DFT results

## HfZrTiSe6 (Cm)
HSE06+D3 results
cell parameter a: 19.13 Å
cell length b: 3.692 Å
cell parameter along the c axis: 6.248 Å
theoretical density: 5.957 g/cc
mean NN distance: 2.603 Å
lattice angle β of the conventional cell: 90.00 deg

## In3Ga4P3Sb4 (R3m)
r2SCAN results
cell parameter a: 4.261 Å
cell parameter along the c axis: 73.72 Å
theoretical density: 5.171 g/cc
mean NN distance: 2.561 Å
minimum first-shell distance around P: 2.366 Å
distance from phosphorus to the furthest atom in its first coordination sphere: 2.592 Å

## Ge2Ga2S5 (P-3m1)
r2SCAN+rVV10 results
cell parameter a: 3.630 Å
cell parameter along the c axis: 14.97 Å
theoretical density: 4.325 g/cc
mean NN distance: 2.502 Å
minimum first-shell distance around S: 2.361 Å
distance from sulfur to the furthest atom in its first coordination sphere: 2.698 Å

## AgAl2S3I (Cm)
HSE06 results
cell parameter a: 12.86 Å
cell length b: 3.746 Å
cell parameter along the c axis: 7.306 Å
theoretical density: 3.673 g/cc
mean NN distance: 2.332 Å
lattice angle β of the conventional cell: 98.62 deg

## Cr3Mo3Si2 (R-3), under 5 GPa
r2SCAN results
cell parameter a: 6.620 Å
cell parameter along the c axis: 16.14 Å
theoretical density: 8.134 g/cc
mean NN distance: 2.349 Å
minimum first-shell distance around Cr: 2.208 Å
distance from chromium to the furthest atom in its first coordination sphere: 2.356 Å

## MoWSi4 (P4/nmm), -1% (001) biaxial strain
r2SCAN results
cell parameter a: 3.177 Å
cell parameter along the c axis: 15.68 Å
theoretical density: 8.231 g/cc
mean NN distance: 2.589 Å
minimum first-shell distance around Mo: 2.590 Å
distance from molybdenum to the furthest atom in its first coordination sphere: 2.628 Å

## Ta5W3 (P4/mmm)
r2SCAN results
cell parameter a: 3.248 Å
cell parameter along the c axis: 13.03 Å
theoretical density: 17.59 g/cc
mean NN distance: 2.783 Å
minimum first-shell distance around Ta: 2.772 Å
distance from tantalum to the furthest atom in its first coordination sphere: 3.337 Å

## SnPt2S2Se4 (P3m1), uniaxially strained by +2.4% along [1-100]
r2SCAN+D3(BJ) results
cell parameter a: 3.761 Å
cell parameter along the c axis: 16.32 Å
theoretical density: 7.494 g/cc
mean NN distance: 2.526 Å
minimum first-shell distance around Sn: 2.587 Å
distance from tin to the furthest atom in its first coordination sphere: 2.700 Å

## InSiS3 (P-31m), uniaxially strained by +3% along [1-100]
HSE06+D3 results
cell parameter a: 6.316 Å
cell parameter along the c axis: 6.680 Å
theoretical density: 3.511 g/cc
mean NN distance: 2.233 Å
minimum first-shell distance around Si: 2.125 Å
distance from silicon to the furthest atom in its first coordination sphere: 2.242 Å

## ZnGeP2 (Fdd2)
HSE06 results
cell parameter a: 7.739 Å
cell length b: 7.734 Å
cell parameter along the c axis: 10.73 Å
theoretical density: 4.137 g/cc
mean NN distance: 2.341 Å
experiment: ZnGeP2 (chalcopyrite, I-42d): density = 4.17 g/cm³

## Co2AgAl4 (R-3m), ferromagnetically ordered
PBEsol results
cell parameter a: 2.782 Å
cell parameter along the c axis: 43.09 Å
theoretical density: 5.757 g/cc
mean NN distance: 2.478 Å

## K2CdGe (Cmcm), under 2 GPa
HSE06 results
cell parameter a: 10.23 Å
cell length b: 7.986 Å
cell parameter along the c axis: 6.131 Å
theoretical density: 3.490 g/cc
mean NN distance: 3.034 Å
minimum first-shell distance around K: 3.474 Å

## AgSb2Br12 (P-1), -1.2% (001) biaxial strain
r2SCAN+D3(BJ) results
cell parameter a: 6.678 Å
cell length b: 6.956 Å
cell parameter along the c axis: 11.35 Å
theoretical density: 4.786 g/cc
mean NN distance: 2.566 Å
minimum first-shell distance around Br: 2.507 Å

## BiS2 (C2/m), under 1 GPa
HSE06 results
cell parameter a: 15.74 Å
cell length b: 4.012 Å
cell parameter along the c axis: 11.45 Å
theoretical density: 6.309 g/cc
mean NN distance: 2.410 Å
minimum first-shell distance around S: 2.041 Å

## Lu3Sc3Al2N (Fmm2)
PBEsol results
cell parameter a: 8.889 Å
cell length b: 9.080 Å
cell parameter along the c axis: 8.996 Å
theoretical density: 6.657 g/cc
mean NN distance: 2.416 Å

## V5S4 (I4/m), uniaxially strained by +0.5% along [001]
r2SCAN results
cell parameter a: 8.927 Å
cell parameter along the c axis: 3.183 Å
theoretical density: 5.013 g/cc
mean NN distance: 2.341 Å
minimum first-shell distance around V: 2.322 Å
distance from vanadium to the furthest atom in its first coordination sphere: 2.617 Å
experiment: unstrained V5S4 (I4/m): a = 8.988, c = 3.224 Å (diffraction)

## AuCl3 (P21/c), -0.5% (001) biaxial strain
HSE06+D3 results
cell parameter a: 6.677 Å
cell length b: 11.20 Å
cell parameter along the c axis: 6.697 Å
theoretical density: 4.440 g/cc
mean NN distance: 2.267 Å
minimum first-shell distance around Au: 2.241 Å
experiment: AuCl3 (P21/c): a = 6.57, b = 11.04, c = 6.44 Å (X-ray cell quoted from Acta Cryst. 11, on the paper's own axes); unstrained AuCl3 (P21/c): density = 4.7 g/cm³

## Hf2Ni4ZnGa (P-3m1), uniaxially strained by +0.8% along [1-100]
r2SCAN results
cell parameter a: 4.058 Å
cell parameter along the c axis: 7.932 Å
theoretical density: 10.73 g/cc
mean NN distance: 2.487 Å
minimum first-shell distance around Ga: 2.431 Å
distance from gallium to the furthest atom in its first coordination sphere: 2.444 Å

## MgZnSSe (R3m), -1% (10-10) biaxial strain
PBEsol results
cell parameter a: 4.015 Å
cell parameter along the c axis: 19.35 Å
theoretical density: 3.739 g/cc
mean NN distance: 2.375 Å
minimum first-shell distance around S: 2.315 Å
distance from sulfur to the furthest atom in its first coordination sphere: 2.430 Å

## CrPt5P (P4/mmm), ISPIN = 1
PBEsol results
cell parameter a: 3.870 Å
cell parameter along the c axis: 6.843 Å
theoretical density: 17.15 g/cc
mean NN distance: 2.521 Å

## CI2Se4 (Pna21), under 6 GPa
HSE06+D3 results
cell parameter a: 20.74 Å
cell length b: 3.847 Å
cell parameter along the c axis: 8.354 Å
theoretical density: 5.796 g/cc
mean NN distance: 2.154 Å
minimum first-shell distance around I: 2.625 Å

## SrCaN4 (C2), at 8 GPa
r2SCAN results
cell parameter a: 6.248 Å
cell length b: 3.924 Å
cell parameter along the c axis: 6.474 Å
theoretical density: 3.966 g/cc
mean NN distance: 1.600 Å
minimum first-shell distance around N: 1.233 Å

## CSe2 (P42/mnm), under 3 GPa
r2SCAN+rVV10 results
cell parameter a: 5.031 Å
cell parameter along the c axis: 5.644 Å
theoretical density: 3.952 g/cc
mean NN distance: 1.685 Å
minimum first-shell distance around Se: 1.685 Å
distance from selenium to the furthest atom in its first coordination sphere: 1.685 Å

## BaSiSe3 (C2/m)
HSE06 results
cell parameter a: 11.53 Å
cell length b: 9.413 Å
cell parameter along the c axis: 5.440 Å
theoretical density: 4.540 g/cc
mean NN distance: 2.466 Å
lattice angle β of the conventional cell: 94.36 deg

## 18R-SnSe2 (R-3m)
r2SCAN+D3(BJ) results
cell parameter a: 3.826 Å
cell parameter along the c axis: 55.93 Å
theoretical density: 5.832 g/cc
mean NN distance: 2.713 Å
experiment: SnSe2 (trigonal, P-3m1): density = 6.01 g/cm³

## Cd2Mg6S5Te3 (P3m1), +1% (0001) biaxial strain
HSE06 results
cell parameter a: 4.280 Å
cell parameter along the c axis: 27.60 Å
theoretical density: 3.465 g/cc
mean NN distance: 2.555 Å
minimum first-shell distance around Mg: 2.431 Å
distance from magnesium to the furthest atom in its first coordination sphere: 2.799 Å

## MgCd3Te4 (Fmm2)
HSE06 results
cell parameter a: 9.241 Å
cell length b: 9.242 Å
cell parameter along the c axis: 13.07 Å
theoretical density: 5.187 g/cc
mean NN distance: 2.813 Å

## CoPtNi3Al3 (Amm2), +0.5% biaxial strain in the (010) plane
r2SCAN results
cell parameter a: 2.798 Å
cell length b: 8.200 Å
cell parameter along the c axis: 8.399 Å
theoretical density: 8.805 g/cc
mean NN distance: 2.461 Å
minimum first-shell distance around Al: 2.418 Å

## V3Te2Se4 (Cm), uniaxially strained by +1% along [010]
r2SCAN+D3(BJ) results
cell parameter a: 13.72 Å
cell length b: 3.431 Å
cell parameter along the c axis: 8.756 Å
theoretical density: 6.259 g/cc
mean NN distance: 2.473 Å
minimum first-shell distance around Te: 2.547 Å

## 1T-NbTe2 (P-3m1)
r2SCAN+rVV10 results
cell parameter a: 3.697 Å
cell parameter along the c axis: 6.896 Å
theoretical density: 7.081 g/cc
mean NN distance: 2.802 Å
experiment: NbTe2 (C2/m): density = 7.6 g/cm³; NbTe2 (P-3m1): a = 3.66 Å (nanostructure)

## FePtPdNi (Pmm2), -3.6% (100) biaxial strain
PBEsol results
cell parameter a: 3.925 Å
cell length b: 3.638 Å
cell parameter along the c axis: 10.64 Å
theoretical density: 13.64 g/cc
mean NN distance: 2.508 Å
minimum first-shell distance around Ni: 2.453 Å

## In2Ga2STe5 (Cm), +4.5% (100) biaxial strain
HSE06 results
cell parameter a: 14.05 Å
cell length b: 4.390 Å
cell parameter along the c axis: 12.81 Å
theoretical density: 4.834 g/cc
mean NN distance: 2.614 Å
minimum first-shell distance around S: 2.523 Å